DFT results

With hybrid DFT (HSE06), we obtain for Ca₄TeSI₂ in P2/m, monoclinic (on the lattice of Ba4TeSI2) (remark: without LO-TO splitting) a highest phonon wavenumber at q = 0 (without LO–TO splitting) of 187 cm⁻¹.
Calculations on W₃Ge₄Si₂ in C222, orthorhombic with PET-MAD-S 1.6 (machine-learned potential) yield a Voigt–Reuss–Hill shear modulus of 131.5 GPa, an E_Hill of 319.6 GPa, a Poisson's ratio from the Hill-averaged bulk and shear moduli of 0.215, an aggregate compressional wave velocity VP of 5.604 km s⁻¹, a polycrystalline transverse sound velocity of 3.375 km s⁻¹ and a Debye temperature (elastic) of 457.2 K.
Calculations on TaMo2S5Se in P3m1 with r²SCAN+D3(BJ) yield a lowest q = 0 optical phonon frequency ν_opt (minus sign if imaginary) of 22.64 cm⁻¹.
Calculations on Rb₂Ra₂O₃ in C2/m, monoclinic with PET-MAD-S 1.6 (machine-learned potential) yield a Voigt–Reuss–Hill shear modulus of 10.94 GPa, an E_Hill of 29.29 GPa, a Poisson's ratio from the Hill-averaged bulk and shear moduli of 0.339, an aggregate compressional wave velocity VP of 2.778 km s⁻¹, a polycrystalline transverse sound velocity of 1.371 km s⁻¹ and a Debye temperature (elastic) of 152.1 K.
With DFT (r2SCAN), we obtain for PdSn2 in Fm-3m (+3% uniaxial strain along [001]) a near-Fermi-level density of states (DOS, window half-width ≈ 0.2 eV) of 0.364 states/eV per atom, a mean Fermi speed of 10.03 10⁵ m/s and a uniaxial stress (+ tensile, − compressive) of 1.763 GPa.
With hybrid DFT (HSE06), we obtain for CaAgZnSi₂ in I-4m2, tetragonal (+3% biaxial strain in the (001) plane, other dimensions held) a lowest q = 0 optical phonon frequency ν_opt (minus sign if imaginary) of 78.89 cm⁻¹.
Calculations on Nb2AsP in R3m (on the lattice of Hf2AsP) with DFT-PBEsol yield a near-Fermi-level density of states (DOS, window half-width ≈ 0.2 eV) of 0.878 states/eV per atom, a mean Fermi speed of 4.066 10⁵ m/s, a Drude plasma energy ħω_p averaged over directions of 5.031 eV, an ab-plane unscreened plasma frequency of 4.654 eV, a ρ × λ (directional average) of 9.284 10⁻¹⁶ Ω m² and an in-plane ρ0 × λ (⊥ c) of 10.91 10⁻¹⁶ Ω m².
Calculations on Pb₃SnSe₃Te in R3m, rhombohedral (-3% biaxial strain in the (0001) plane) with B1WC (remark: doubtful: the result may owe much to the strain of another method's geometry) yield a calculated smallest valence-to-conduction band gap at the same k-point of 0.529 eV.
With HSE12, we obtain for ordered In₀.₇₅Ga₀.₂₅Sb₀.₂₅As₀.₇₅ in Amm2, orthorhombic a calculated smallest valence-to-conduction band gap at the same k-point of 0.686 eV.
Calculations on Nb2Al3 in P4/m with DFT-PBEsol yield a near-Fermi-level density of states (DOS, window half-width ≈ 0.2 eV) of 0.500 states/eV per atom.
Calculations on NbBSe in R-3m with r²SCAN+rVV10 yield a near-Fermi-level density of states (DOS, window half-width ≈ 0.2 eV) of 0.207 states/eV per atom.
With DFT (r2SCAN), we obtain for ScZrFeCo in P4mm, tetragonal an a-axis lattice constant of 3.142 Å, a c of 6.233 Å, a calculated density of 6.771 g cm⁻³, an average nearest-neighbor distance ⟨dNN⟩ of 2.700 Å and an average nearest-neighbor distance around Fe (CN = 14) of 2.890 Å.
With DFT (r2SCAN), we obtain for WC-type niobium nitride in P-6m2, hexagonal (at 2.5 GPa) a C33 of 825.7 GPa, a C44 of 232.8 GPa, a Poisson's ratio from the Hill-averaged bulk and shear moduli of 0.225, an aggregate compressional wave velocity VP of 8.896 km s⁻¹, a polycrystalline transverse sound velocity of 5.302 km s⁻¹ and a Debye temperature (elastic) of 791.1 K. Experiment gives NbN (hexagonal epsilon-NbN, P63/mmc) at ambient pressure a Poisson's ratio of 0.272 (ceramic, 300 K, ultrasonic interferometry), a longitudinal speed of sound of 8.77 km/s (ceramic, 300 K, ultrasonic interferometry) and a transverse speed of sound of 4.91 km/s (ceramic, 300 K, ultrasonic interferometry). Experiment gives NbN (phase not stated) at ambient pressure a Debye temperature of 309 K.
Calculations on ordered GaP₀.₆Sb₀.₄ in R3m, rhombohedral (+3% biaxial strain in the (11-20) plane) with HISS yield a calculated band-gap energy of 0.26 eV.
With AK13, we obtain for SrAl2C2 in P-3m1 an average electronic part of the relative permittivity of 7.967, a static refractive index n(0) averaged over directions of 2.823 and an extraordinary minus ordinary refractive index of 0.111.
With DFT (r2SCAN), we obtain for ordered In₀.₅Ga₀.₅As₀.₂₅P₀.₇₅ in P3m1, trigonal an average volume per atom of 23.6 A^3/atom.
With DFT (r2SCAN), we obtain for YClBr₂ in C2/m, monoclinic a mh* (harmonic average over directions) of 1.547 mₑ.
With HSE06+D3(BJ), we obtain for ordered In₀.₂₅Ga₀.₇₅Se₀.₈₇₅S₀.₁₂₅ in P3m1, trigonal a bulk modulus K of 36 GPa.
With rev-vdW-DF2, we obtain for Te₂Se in R3m, rhombohedral (+1.2% biaxial strain in the (0001) plane) a lowest q = 0 optical phonon frequency ν_opt (minus sign if imaginary) of 85.98 cm⁻¹, a mean κ_lat (T = 300 K) of 2.629 W/m-K, a lattice contribution to the thermal conductivity normal to the c axis at room temperature of 3.452 W/m-K, a lattice thermal conductivity in the c direction at room temperature of 0.984 W/m-K and a Tr(κL)/3 at room temperature with zero isotopic mass variance of 2.652 W/m-K.
Calculations on HfSn2S6 in P-31m with DD-RSH-CAM yield a calculated smallest valence-to-conduction band gap at the same k-point of 2.005 eV.
Calculations on Sc₂RuPd in P4/mmm, tetragonal with HISS yield an average volume per atom of 17.0 A^3/atom.
Calculations on Ca2PtAuP2 in P-6m2 (+1.5% biaxial strain in the (001) plane) with LAK yield a near-Fermi-level density of states (DOS, window half-width ≈ 0.2 eV) of 0.219 states/eV per atom.
With vdW-DF2, we obtain for argon in Pm-3n, cubic (at 6 GPa) (remark: doubtful: the pseudopotential, basis or grid may have caused an error; without LO-TO splitting) a highest phonon wavenumber at q = 0 (without LO–TO splitting) of 253 cm⁻¹.
Calculations on InGaSTe₂ in Cc, monoclinic with r²SCAN+D4 (remark: doubtful: it includes the strain energy of another functional's geometry) yield an E_f of -0.53 eV per atom.